DFT results

Eu3 In2 P4 [Pnnm]
functional: r²SCAN+D4
length of lattice vector a: 6.580 angstrom
b-axis lattice constant: 15.958 angstrom
lattice parameter c: 4.273 angstrom
observed: a = 6.699, b = 16.097, c = 4.271 Å (90 K, diffraction, on the paper's own axes)

zircon-type ZrSiO4
functional: BEEF-vdW
atomic volume: 11 Å³/atom
observed: volume 10.86 Å³/atom (diffraction)

diamond (C)
functional: RPBE
zone-center transverse-optic mode frequency ω_TO: 1278 cm^-1
Γ-point LO phonon wavenumber: 1278 cm^-1
observed: zone-centre TO phonon 1332 cm⁻¹ (diamond, 12C isotope, Raman), zone-centre LO phonon 39.9 THz (diamond, 300 K, degenerate TO/LO mode, Raman spectroscopy)

cubic BaZrO3
functional: HSE06+D3
shear modulus (isotropic average): 108 GPa
Young's modulus (isotropic average): 267 GPa
Poisson's ratio (polycrystalline average): 0.243
elastic stiffness coefficient c11: 346 GPa
elastic stiffness coefficient c12: 87.7 GPa
elastic stiffness coefficient c13: 87.7 GPa
observed: shear modulus 97.2 GPa (polycrystal, 96% dense, 298 K), Young's modulus 240.5 GPa (polycrystal, 96% dense, 298 K), Poisson's ratio 0.237 (polycrystal, 96% dense, 298 K)

rock-salt GdN
functional: revPBE
enthalpy of formation: -1.4 eV per atom
observed: formation enthalpy -331 kJ/mol, or -1.72 eV/atom (rock salt)

NZP-type RbTi2(PO4)3
functional: LAK
atomic volume: 13 Å³/atom
observed: volume 12.97 Å³/atom (295 K, diffraction)

chalcopyrite AgInS2 [I-42d]
functional: revPBE+D3
atomic volume: 24 Å³/atom
observed: volume 24.16 Å³/atom (diffraction)

chalcopyrite AgGaS2
functional: r²SCAN-L
remark: without LO-TO splitting
top zone-centre optical mode: 352 cm^-1
observed: highest zone-centre phonon 368.3 cm⁻¹ (E(TO) mode)

Sb2 Sn1 Zn1 [I-42d]
functional: revPBE+D3
length of lattice vector a: 6.258 angstrom
lattice parameter c: 12.585 angstrom
observed: a = 6.284, c = 12.556 Å (295 K, powder XRD)

AgSbO3 [Fd-3m]
functional: MS2
length of lattice vector a: 10.311 angstrom
observed: a = 10.27 Å (powder X-ray diffraction)

cubic Laves phase GdFe2
functional: DFT-PBEsol
atomic volume: 15 Å³/atom

YAg [Pm-3m]
functional: DFT-HSE06
atomic volume: 24 Å³/atom
observed: volume 23.70 Å³/atom (diffraction)